{"formula": "Mg2FeRuO6", "sg": "#146", "case": "(10-14) face", "xc": "r2SCAN+U", "remark": "may be polar", "surface energy [J/m²]": 1.39}
{"formula": "NaCaAs", "sg": "#189", "xc": "r²SCAN", "density [g/cm³]": 3.15, "energy above competing phases [meV/atom]": 27, "cohesive energy [eV/atom]": 3.04}
{"formula": "SrY2NiO5", "sg": "#14", "xc": "r2SCAN+U", "largest atomic moment [μB]": 1.61, "magnetisation [T]": 0.00, "lead of parallel spins over the best other order [meV per magnetic atom]": -4}
{"formula": "TlNiO3", "sg": "#62", "xc": "r²SCAN", "magnetic moment [μB per atom]": 0.20}
{"formula": "CuV2O6", "sg": "#2", "xc": "r2SCAN+U", "bulk modulus [GPa]": 39}
{"formula": "W2CuSn", "sg": "#11", "xc": "r²SCAN", "formation energy [eV per atom]": 0.09}
{"formula": "CuFeSc2O5", "sg": "#51", "xc": "r2SCAN+U", "formation energy [eV per atom]": -2.62}
{"formula": "monoclinic GeP", "sg": "C2/m", "xc": "r²SCAN", "bulk modulus [GPa]": 25}
{"formula": "CaGaSb2", "sg": "#12", "xc": "r²SCAN", "magnetic moment [μB per atom]": 0.00}
{"formula": "FeInO3", "sg": "#160", "case": "transition: Néel", "xc": "HSE06 fit to orders", "Curie-Weiss temperature by the fit to orders in HSE06 [K]": -1106}
{"formula": "Mg15Ni7Al8O15", "sg": "#123", "xc": "GGA-PBEsol", "bulk modulus [GPa]": 158}
{"formula": "ScAlTiO5", "sg": "#2", "xc": "r²SCAN", "calculated band gap [eV]": 3.09}
{"formula": "ordered Mn4In0.5Ga0.5", "sg": "#139", "xc": "r²SCAN", "density [g/cm³]": 6.74, "energy above competing phases [meV/atom]": 15, "cohesive energy [eV/atom]": 3.17, "states at Fermi level [per eV per atom]": 0.60}
{"formula": "TlGaSe2", "sg": "#140", "xc": "HSE", "calculated least direct gap [eV]": 0.93, "calculated band gap with spin-orbit coupling [eV]": 0.73, "observed": "TlGaSe2 (monoclinic, C2/c): band gap = 1.95 eV (indirect)"}
{"formula": "LiMnNiSn", "sg": "#216", "xc": "r²SCAN", "largest atomic moment [μB]": 3.91, "magnetisation [T]": 0.83, "size of the spin polarisation at Fermi level [%]": 30, "lead of parallel spins over the best other order [meV per magnetic atom]": 149.9}
{"formula": "NiZr2O5", "sg": "#10", "xc": "r2SCAN+U", "largest atomic moment [μB]": 1.64, "magnetisation [T]": 0.00}
{"formula": "CuO", "sg": "#131", "xc": "r²SCAN", "bulk modulus [GPa]": 167}
{"formula": "anatase TiO2", "sg": "#141", "xc": "HSE", "calculated least direct gap [eV]": 3.99, "observed": "smallest direct gap = 3.5 eV (anatase)"}
{"formula": "FePd6Au", "sg": "#141", "xc": "r²SCAN", "shear modulus [GPa]": 53, "Young's modulus [GPa]": 145}
{"formula": "Ge2SeS", "sg": "P21/m", "xc": "r2SCAN+rVV10", "calculated least direct gap [eV]": 1.07, "calculated band gap with spin-orbit coupling [eV]": 0.58, "observed": "Ge2SeS (alloy, Pnma): smallest direct gap = 1.38 eV (polarised absorption and photoreflectance), band gap = 1.28 eV (optical absorption)"}
{"formula": "CrNbO4", "sg": "#109", "xc": "r2SCAN+U", "volume [Å³ per atom]": 10.9}
{"formula": "Ti2BC", "sg": "#12", "xc": "r²SCAN", "density [g/cm³]": 4.58, "energy above competing phases [meV/atom]": 30, "cohesive energy [eV/atom]": 6.73, "states at Fermi level [per eV per atom]": 0.24}
{"formula": "CaPt2Ga", "sg": "#63", "xc": "a learned potential, on a structure that the potential relaxed and DFT didn't", "volume by a learned potential, on a structure that it relaxed and DFT didn't [Å³ per atom]": 17.93, "formation energy by a learned potential, on a structure that it relaxed and DFT didn't [eV per atom]": -0.752, "energy above rivals by a learned potential, on a structure that it relaxed and DFT didn't [meV per atom]": 163}
{"formula": "Sn2Ge", "sg": "C2/m", "case": "(21-1) surface", "xc": "r²SCAN", "work function [eV]": 4.52}
{"formula": "FrK2As", "sg": "Fm-3m", "case": "(111) surface", "xc": "GGA-PBEsol", "remark": "perhaps lowered by a distortion", "surface energy [J/m²]": 0.15}
{"formula": "NiSn2O5", "sg": "#14", "xc": "r2SCAN+U+rVV10", "formation energy [eV per atom]": -1.76}
{"formula": "BaCu2S2", "sg": "#62", "xc": "a photovoltaic cell's simulation (drift-diffusion, with HSE06's gap and AMSET on r2SCAN's bands)", "cell efficiency under the laser at 405 nm [%]": 44.9, "fill factor under the laser at 405 nm [%]": 87, "short-circuit current per watt under the laser at 405 nm [mA/W]": 324, "open-circuit voltage under the laser at 405 nm [V]": 1.60}
{"formula": "CrFeB8", "sg": "P21/c", "xc": "r²SCAN", "formation energy [eV per atom]": -0.17}
{"formula": "defect chalcopyrite ZnGa2Se4", "sg": "#82", "xc": "r²SCAN", "density [g/cm³]": 5.10, "energy above competing phases [meV/atom]": -26, "cohesive energy [eV/atom]": 3.24, "observed": "density = 5.21 g/cm³ (defect chalcopyrite, structure uncertain)"}
{"formula": "LiBa2BiO", "sg": "#123", "xc": "r2SCAN+rVV10", "formation energy [eV per atom]": -1.68}
{"formula": "Mn3CuPo4", "sg": "#121", "xc": "r2SCAN with spin-orbit coupling in second variation", "orbital moment of the most magnetic atom in r2SCAN [μB]": 0.067}
{"formula": "Mn2Al", "sg": "#227", "xc": "GGA-PBEsol", "magnetic moment [μB per atom]": 0.00}